Calculated properties

Within GGA-PBEsol, Ru3LuB (Pm-3m) (constrained to the HfRu3B lattice) is found to have an electronic DOS in a window of about ±0.2 eV centered on the Fermi energy of 1.326 states/eV per atom.
Within GGA-PBEsol, ordered TiTa0.5Nb0.5C2 (P2/m) is found to have a calculated bandgap of 0.00 eV.
Within GGA-PBEsol, SrPdF6 (Fm-3m) is found to have a νH of 0.342.
When BaSi2 (Pnma) is measured, the smallest direct gap is 1.39 eV (film, 500 nm, 295 K, direct absorption edge from photocurrent spectrum). orthorhombic barium silicide (biaxially strained by -0.8% in the (010) plane) was studied in HSE06, where its calculated min. direct gap equals 1.424 eV.
Within HSE03, Zr3HfCN3 (Pm-3m) is found to have a calculated bandgap of 0.00 eV.
CdPb5Se6 (C2/m) was studied in GGA-PBEsol (remark: doubtful), where its electron effective mass equals 0.17 m0.
Within r²SCAN, In2CuAgSe4 (I-4) is found to have an E_form of -0.54 eV atom⁻¹.
Mg3RbCs2H9 (R-3m) (uniaxial [11-20] strain of -3%) was studied in LC-ωPBE, where its calculated bandgap equals 8.98 eV.
ZnAl2O4 spinel (Fd-3m) (-0.5% biaxial strain in the (001) plane) was studied in HSE06, where its calculated bandgap equals 6.02 eV.
ordered Zr0.5Ti0.5AgIn (P-4m2) was studied in PET-MAD-S 1.6 (machine-learned potential), where its atomic volume equals 22.0 Å³/atom.
TaTi2Sb (P4/mmm) (constrained to the Ti2TaBi lattice) was studied in r²SCAN, where its calculated bandgap equals 0.00 eV.
Within HSE06, AlFrO2 (Fd-3m) (remark: doubtful) is found to have a hole effective mass (harmonic mean over directions) of 1.599 m0.
CrV2Nb3 (Cmmm) (biaxially strained by +2.4% in the (001) plane) was studied in PET-MAD-S 1.6 (machine-learned potential), where its elastic strain energy equals 12.46 meV/atom and its ⟨σ∥⟩ (tension positive) equals 5.302 GPa.
Experiment gives GaPt3 (P4/mbm) a volume of 14.76 Å³/atom (diffraction). L12 GaPt3 was studied in sX-LDA, where its atomic volume equals 14.4 Å³/atom.
AsSe2S3F (P1) was studied in HSE06+D3(BJ) (remark: doubtful: it relaxed to a cell whose proportions differ from the given one's by over 8%), where its calculated min. direct gap equals 1.891 eV.
Ca3SeSiC2 (Cmmm) was studied in vdW-DF-C09, where its atomic volume equals 24.6 Å³/atom.
Mg4InNbO8 (F-43m) was studied in LAK, where its E_form equals -2.83 eV atom⁻¹.
VSr3O4 (P2/c) was studied in HISS, where its electron effective mass equals 0.67 m0.
ordered Ga2GeTe0.5Se0.5 (I-4) was studied in PET-MAD-S 1.6 (machine-learned potential), where its Hill-averaged shear modulus GH equals 30.42 GPa, its polycrystalline Young's modulus (Hill) equals 77.48 GPa, its maximum phonon frequency at Γ (simulation cell) equals 297.2 cm⁻¹, its energy relative to the composition-weighted average of Ga2GeTe and Ga2GeSe in their I-42d forms equals 8.553 meV/atom, its νH equals 0.273 and its longitudinal wave speed cL in a polycrystal equals 4.322 km/s.
BaPbLu4O8 (Amm2) (+1.5% biaxial strain in the (001) plane) was studied in HSE06, where its calculated bandgap equals 4.14 eV.
Within LDA (VWN), VZr2C2N (P-3m1) is found to have a calculated bandgap of 0.00 eV.
beryllium (P6_3/mmc) (under +1.8% shear between [0001] and [11-20]) was studied in CHGNet 0.3.0 (machine-learned potential), where its elastic strain energy equals 0.226 meV/atom and its shear stress τ equals 0.492 GPa.
Within r²SCAN, Al4ZnCu (I4_1/amd) is found to have an electron-phonon resistivity at 300 K of 7.1 μΩ cm.
Within TM, TlHSe (I4mm) is found to have a hole effective mass (harmonic mean over directions) of 0.418 m0.
LiBiW2O8 (I-4) was studied in r²SCAN (remark: without LO-TO splitting), where its highest Γ-point phonon frequency equals 917 cm⁻¹.
Ni2MnCa2 (C2/m) was studied in HSE06, where its E_form equals -0.08 eV atom⁻¹.
dibarium germanate (I4/mmm) was studied in HSE06 (remark: without LO-TO splitting), where its highest Γ-point phonon frequency equals 547 cm⁻¹.
Within GGA-PBEsol, orthorhombic nickel monogermanide is found to have a lowest optical phonon frequency at Γ (imaginary shown as negative) of 105.4 cm⁻¹.
Within GGA-PBEsol, VAgBaKSe4 (I-4) is found to have an electronic DOS in a window of about ±0.2 eV centered on the Fermi energy of 0.440 states/eV per atom, a spin polarisation near the Fermi level of 99.95 % and a largest on-site spin moment of 0.971 μ_B.
Within r²SCAN, ordered Cd0.8Zn0.2S0.8Te0.2 (I-4m2) is found to have an electron effective mass of 0.14 m0.
rutile HfO2 (P42/mnm) was studied in r²SCAN, where its lattice constant c equals 3.220 Å, its average nearest-neighbor distance equals 2.087 Å and its average distance from Hf to its 6 nearest neighbors equals 2.090 Å.
WGaScO6 (P-31c) (constrained to the ScInWO6 lattice) was studied in r²SCAN (remark: without LO-TO splitting), where its highest Γ-point phonon frequency equals 746 cm⁻¹.